Simulation summary

[HSE06 hybrid DFT] HfW3Mo4N8 (Pm), Se substituting for N (site 2 of 8), 1 in 16 (remark: doubtful: it includes the strain energy of another functional's geometry): substitution energy = 3.6 eV
[DFT (PBEsol)] trigonal SrCoSeO₆ (P312, #149), (112̄0) face, thickness t = 4.9 Å: surface energy σ = 0.7 J/m²
[r2SCAN+rVV10] trigonal CrHfCN (P3m1, #156): density of electronic states g(E) within roughly 0.4 eV on either side of the Fermi level = 0.217 states/eV per atom, degree of spin polarisation around E_F = 51.23 %, highest spin moment of any atom = 2.573 Bohr magnetons
[r2SCAN-L] orthorhombic Y₄BS₃ (Cmmm, #65): E_form = -1.8 eV atom⁻¹
[DFT (PBEsol)] RhPd4Ni4 (I4/mmm): bulk modulus = 214 GPa
[DFT-LDA] orthorhombic In₁₃Bi₃ (Amm2, #38), neutral H interstitial (Hᵢ), 32 atoms/cell: density of electronic states g(E) within roughly 0.4 eV on either side of the Fermi level = 0.456 states/eV per atom
[SevenNet-0 (machine-learned potential)] trigonal Mg₃Cd₂ZnSe₆ (P3m1, #156), neutral vacant Mg site (Va_Mg) (site 1 of 3), 48-atom simulation cell, with respect to the elemental phases: E_form = 3.9 eV
[MACE-MPA-0 (machine-learned potential)] rhombohedral ordered Al₀.₅In₁.₅Ge₂O₇ (R3̄m, #166): Debye temperature from elastic constants = 467.6 K
[DFT (PBEsol)] orthorhombic cadmium(II) telluride (CdTe) (Pnma, #62), (010) face, thickness t = 9.5 Å: electron affinity χ = 3.8 eV [expt.: CdTe (cubic, F-43m): electron affinity = 4.28 eV]
[DFT (PBEsol)] cubic indium mononitride (InN) (F4̄3m, #216), substitutional Ru on the In site (Ru_In), 1 out of 16 (remark: doubtful): substitution energy = 2.3 eV
[DFT (PBEsol)] CdSn4Se5 (I4/m), (110) surface, 13.2 Å film: electron affinity χ = 3.9 eV
[r2SCAN+D3(BJ)-ATM] orthorhombic NaH₃O₂ (Pbca, #61), isolated sheet, 2-layer (remark: doubtful): hole effective mass (harmonic mean over directions) = 6.869 mₑ
[MS0] tetragonal Sc₂CdSe₄ (I4₁/amd, #141), substitutional Ti on the Sc site (Ti_Sc), 1 out of 8 (remark: doubtful: it includes the strain energy of another functional's geometry): substitution energy = 1.6 eV
[DFT (PBEsol)] monoclinic ScIn₂GaAl₃N₇ (Cm, #8): E_form = -0.9 eV atom⁻¹
[HSE06+D3] ZrSe2 (P-6m2), sheet, 5 layers: mean nearest-neighbour distance = 2.695 Å, vertical height h between the lowest and highest atoms = 29.52 Å, average interlayer spacing = 6.550 Å
[MACE-MPA-0 (machine-learned potential)] BaTa2O6 (P4/mmm), neutral O vacancy (4-fold site), 36-atom cell, from the pure elements: E_form = 5.4 eV
[r2SCAN meta-GGA] rhombohedral Ta₂NbAg₆ (R3̄m, #166): D_calc = 11.91 g cm⁻³, mean nearest-neighbour distance = 2.695 Å, lattice parameter a = 8.102 Å, c = 8.107 Å, average distance d_avg from Nb to the 14 nearest atoms = 2.974 Å, average distance d_avg from Ta to the 14 nearest atoms = 2.975 Å
[DFT (PBEsol)] V₅GaAl₂, slab cut parallel to the (100) plane, approximately 9 Å in thickness, {110}-oriented with respect to the parent tetragonal axes: lattice parameter a = 3.659 Å, unit cell dimension b = 16.20 Å, mean nearest-neighbour distance = 2.543 Å, vertical height h between the lowest and highest atoms = 7.644 Å
[DFT (PBEsol)] monoclinic ordered Al₁.₅Ga₀.₅SiO₅ (Cm, #8): V/N = 9 Å^3/atom
[rev-vdW-DF2] rhombohedral Ti₃PtSe₆ (R3̄, #148), neutral antisite Pt on the Se sublattice (Pt_Se), 30-atom simulation cell, with respect to the elemental phases (remark: doubtful: it includes the strain energy of another functional's geometry): E_form = 1.6 eV
[HSE06 hybrid DFT] tetragonal YRuSi (P4/nmm, #129), (100) face, thickness t = 6.2 Å: calculated E_g = 0.0 eV
[vdW-DF-cx] hexagonal Zr₄InGeN₂ (P6̄m2, #187): density of electronic states g(E) within roughly 0.4 eV on either side of the Fermi level = 0.450 states/eV per atom
[HSE12s] orthorhombic YZr₂Ga (Cmcm, #63), (110) face, thickness t = 12.5 Å: electron work function = 3.1 eV
[rSCAN] tetragonal platinum(IV) fluoride (PtF₄) (I4₁md, #109) (remark: doubtful: it includes the strain energy of another functional's geometry): E_form = -1.4 eV atom⁻¹ [expt.: PtF4 (Fdd2): formation enthalpy = -1.412 eV per atom (at 298 K, by solution calorimetry)]
[r2SCAN meta-GGA] Ti6Ga2O (Fm-3m), neutral O interstitial, 36-atom cell: maximum atomic displacement in the host lattice = 0.226 Å
[DFT (PBEsol)] trigonal ordered WSSe₀.₅Te₀.₅ (P3m1, #156), substitutional Bi on the Te site (Bi_Te) (site 2 of 2), 1 out of 6 (remark: doubtful: it includes the strain energy of another functional's geometry): substitution energy = 1.2 eV
[DFT (PBEsol)] Ba4Sn2Bi5 (P-1), neutral O interstitial, 33-atom cell, from the pure elements: E_form = -3.1 eV
[r2SCAN+rVV10] ZnS (Cm), Co substituting for Zn (site 2 of 5), 1 in 15: substitution energy = 1.1 eV
[DFT (PBEsol)] BiSbSi3S9 (P63): E_form = -0.4 eV atom⁻¹
[r2SCAN meta-GGA] tetragonal V₅S₄ (I4/m, #87), (101) face, thickness t = 11.8 Å: density of electronic states g(E) within roughly 0.2 eV on either side of the Fermi level = 0.629 states/eV per atom
[HSE06 hybrid DFT] monoclinic CrPd₂Au₆ (C2/m, #12), (010) face, thickness t = 4.0 Å (remark: not the ground state; doubtful: it includes the strain energy of another functional's geometry): surface energy σ = 1.2 J/m²
[MACE-MPA-0 (machine-learned potential)] orthorhombic Cr₄FeIr₄ (Imm2, #44): V/N = 13 Å^3/atom